DFT results

With MACE-MPA-0 (machine-learned potential), we obtain for S (sulphur) [Pm3̄m] a volume of 17.3 Å³ per atom. When S (Fddd) is measured, the volume is 25.32 Å³/atom (diffraction). With DFT-r2SCAN, we obtain for CdCu2 [I41/amd] a volume of 14.4 Å³ per atom. With DFT-PBE, we obtain for rhombohedral antimony [R3̄m] a volume of 31.8 Å³ per atom. Experiment gives it a volume of 29.96 Å³/atom (4 K, diffraction). With DFT-PBE, we obtain for B1 cadmium(II) oxide a volume of 13.6 Å³ per atom. As measured, it has a volume of 12.95 Å³/atom (diffraction). Calculations on TiTaO₄ [I4₁md] with DFT-PBEsol yield a volume of 11.1 Å³ per atom. With SevenNet-0+D3(BJ) (machine-learned potential), we obtain for BiSb₃Te₆ [Cm] a volume of 31.9 Å³ per atom. Calculations on Hf₂ZrSSe₅ [Cm] with PBE+D3(BJ) yield a volume of 23.9 Å³ per atom. Calculations on Na₂LiBi₃S₆ [C2/m] with DFT-r2SCAN yield a volume of 23.2 Å³ per atom. Calculations on La₂YNbO₇ [Ama2] with MACE-MPA-0 (machine-learned potential) yield a volume of 14.6 Å³ per atom. Calculations on TiNbSi₄ [P2₁/m] with DFT-PBEsol yield a volume of 14.3 Å³ per atom. Calculations on FePtNi₂ [Pmmm] with DFT-PBE yield a volume of 12.5 Å³ per atom. Calculations on Mg₃Sb₂ (magnesium antimonide) [Pn3̄m] with DFT-r2SCAN yield a volume of 29.0 Å³ per atom. When Mg3Sb2 (P-3m1) is measured, the volume is 26.18 Å³/atom (diffraction). Calculations on CdCl₂ (cadmium(II) chloride) [R3̄m] with PBEsol+D3(BJ) yield a volume of 23.2 Å³ per atom. Experimentally, it has a volume of 24.94 Å³/atom (diffraction). Calculations on Si6GeC3Sn2 [P1] with PET-OMat-S (machine-learned potential) yield a volume of 17.7 Å³ per atom. Calculations on epsilon-indium monoselenide [P6̄m2] with PBE+D3(BJ) yield a volume of 29.3 Å³ per atom. With MACE-MPA-0 (machine-learned potential), we obtain for TaCoMo [P3m1] a volume of 14.8 Å³ per atom. Calculations on α-cristobalite silicon dioxide [P4₁2₁2] with MACE-MPA-0 (machine-learned potential) yield a volume of 15.5 Å³ per atom. In experiments on it, the volume is 14.11 Å³/atom (10 K, diffraction). With PET-OMAD-S (machine-learned potential), we obtain for PdAuCu₂Sn₂ [I4mm] a volume of 17.0 Å³ per atom. Calculations on LiAgS [P4₂/mmc] with DFT-r2SCAN yield a volume of 18.1 Å³ per atom. Calculations on OI-hafnia with DFT-PBEsol yield a volume of 11.3 Å³ per atom. In the lab, HfO2 (Pbca) shows a volume of 11.04 Å³/atom (diffraction). Calculations on TiNiSi₂ [Pmn2₁] with DFT-PBEsol yield a volume of 12.7 Å³ per atom. With PET-OMat-S (machine-learned potential), we obtain for In5PAs4 [I-4] a volume of 29.0 Å³ per atom. With r2SCAN+D4, we obtain for CdHgSTe [Cm] a volume of 30.1 Å³ per atom. Calculations on Ni2CuSn [Ama2] with PET-OMat-S (machine-learned potential) yield a volume of 13.3 Å³ per atom. In the lab, Ni2CuSn (Fm-3m) shows a volume of 13.05 Å³/atom (diffraction). With DFT-PBEsol, we obtain for beta-tin(IV) nitride a volume of 16.6 Å³ per atom. Calculations on wurtzite ZnTe [P63mc] with DFT-PBEsol yield a volume of 27.9 Å³ per atom. As measured, ZnTe (P63mc) has a volume of 27.59 Å³/atom (diffraction). With PBE+D3(BJ), we obtain for ZrSe₃ (zirconium triselenide) [P2₁/m] a volume of 23.0 Å³ per atom. Experimentally, it has a volume of 23.89 Å³/atom (diffraction). With PET-OMAD-S (machine-learned potential), we obtain for Ru₂GeSi [P2₁] a volume of 13.5 Å³ per atom. Calculations on TaNb₃ [Fm3̄m] with DFT-PBEsol yield a volume of 17.5 Å³ per atom. Calculations on yavapaiite-type BaMoP₂O₈ with SevenNet-l3i5 (machine-learned potential) yield a volume of 14.9 Å³ per atom. When BaMoP2O8 (C2/m) is measured, the volume is 14.06 Å³/atom (diffraction). With DFT-PBEsol, we obtain for Ca₃Ag₃Sb₂As [P6̄2m] a volume of 22.9 Å³ per atom. Calculations on MgCrO4 [I41/amd] with DFT-PBEsol yield a volume of 11.2 Å³ per atom. In the lab, MgCrO4 (Cmcm) shows a volume of 11.78 Å³/atom (diffraction).